Computed values

According to MACE-MPA-0 (machine-learned potential), Bi₂FeAlO₆ (R3, No. 146) (remark: not the ground state; without LO-TO splitting) has a maximum zone-center phonon frequency (no LO-TO splitting) of 616 cm-1. According to PET-MAD-S 1.6 (machine-learned potential), SiGe (R3̄m, No. 166) (+3% strain applied along the [112̄0] axis) (remark: without LO-TO splitting) has a maximum zone-center phonon frequency (no LO-TO splitting) of 483 cm-1. When Si0.5Ge0.5 (diamond-type random alloy, Fd-3m) is measured, the highest zone-centre phonon is 490 cm⁻¹ (film, 300 K, Raman scattering). According to PBE, Pb₂TiTaO₆ (P4/mmm, No. 123) (remark: without LO-TO splitting) has a maximum zone-center phonon frequency (no LO-TO splitting) of 616 cm-1. At the PET-OMAD-S (machine-learned potential) level, HfO2 (P42/nmc) (+1.5% biaxial strain in the (001) plane) (remark: without LO-TO splitting) shows a maximum zone-center phonon frequency (no LO-TO splitting) of 634 cm-1. As measured, unstrained HfO2 (P21/c) has a highest zone-centre phonon of 773 cm⁻¹ (Raman scattering).